Computed values

tetragonal ordered Ta0.5Nb0.5Ir in No. 123 | MACE-MPA-0 (machine-learned potential) | volume: 16 Å³ per atom
wurtzite CdSe | RPBE+D3 | volume: 29 Å³ per atom [experiment: volume 28.05 Å³/atom (diffraction)]
greenockite (CdS) | r2SCAN+D3(BJ) | volume: 25 Å³ per atom [experiment: volume 25.12 Å³/atom (diffraction)]
BaSrHf2O6 in Fm-3m, +1.6% biaxial strain in the (110) plane | GGA-PBEsol | volume: 14 Å³ per atom